| Compound | Symmetry | System | Theory | Remark | Result | experiment |
|---|---|---|---|---|---|---|
| Lu4 O12 Ti3 | #148 | (0001) biaxial strain, ε = -3% | r2SCAN meta-GGA | doubtful | directionally averaged hole effective mass (harmonic mean) 1.754 m_0 | - |
| Mg1 O3 Zn2 | #25 | - | SevenNet-0 (machine-learned potential) | - | formation energy -1.86 eV atom⁻¹ | - |
| S5 Se3 Sn4 | #8 | +1.6% axial strain in the [100] direction | DFT (PBEsol) | - | strain energy Es 1.169 meV per atom; uniaxial stress σ (positive in tension) 0.993 GPa | - |
| Ba4SrZr5O15 | Cmmm | +2.25% biaxial strain in the (001) plane | DFT (PBE) | doubtful | strain energy Es 14.57 meV per atom | - |
| In6 La1 Mn3 | #11 | - | DFT (PBE) | - | largest local magnetic moment (spin contribution) 3.310 Bohr magnetons | - |
| Nd2CuO4-type La2PdO4 | - | - | DFT (PBEsol) | - | calculated density 7.369 g/cm³; average nearest-neighbor distance 2.105 angstrom; a-axis length 3.940 angstrom; unit-cell parameter c 13.01 angstrom; average distance from the Pd site to its 4 nearest neighbors 1.970 angstrom | density = 7.177 g/cm³ (powder, X-ray), a = 4.055, c = 12.62 Å (diffraction) |
| Al3 B1 Ga2 N6 | #157 | (0001) biaxial strain, ε = -1% | DFT-LDA | - | electron band mass 0.32 m_0 | - |
| HfVS4 | P-4m2 | - | DFT (PBEsol) | - | magnetic moment 0.17 μB/atom | - |
| W2Mo2STe7 | Pm | +1% uniaxial strain along [100] | r2SCAN meta-GGA | - | directionally averaged hole effective mass (harmonic mean) 1.727 m_0 | - |
| NbMoCo6 | P4/mmm | - | PET-OMat-S (machine-learned potential) | - | bulk modulus B0 215 GPa | - |
| NbWO5 | I4mm | - | r2SCAN+rVV10 | - | DOS within ~0.2 eV of EF 0.273 states/eV per atom | - |
| half-Heusler TiPtGe | F-43m | +2.4% uniaxial strain along [001] | PET-OMAD-S (machine-learned potential) | - | strain energy Es 3.262 meV per atom; uniaxial stress σ (positive in tension) 2.611 GPa | - |
| Ge1 N8 Si3 Sn2 | #6 | - | PBE0@PBE | - | calculated lowest direct bandgap 3.864 eV | - |
| N3 Sc2 Y1 | #10 | - | DFT (PBEsol) | - | cell volume per atom 12.2 A^3/atom | - |
| Ga2NP | P3m1 | -3.6% biaxial strain in the (0001) plane | DFT (PBE) | - | DOS within ~0.2 eV of EF 0.091 states/eV per atom | - |
| Pt3 S2 Se8 Zr2 | #164 | +3.6% axial strain in the [11-20] direction | GFN1-xTB (tight binding) | doubtful: it relaxed to a cell whose proportions differ from the given one's by over 8% | calculated energy gap 0.00 eV | - |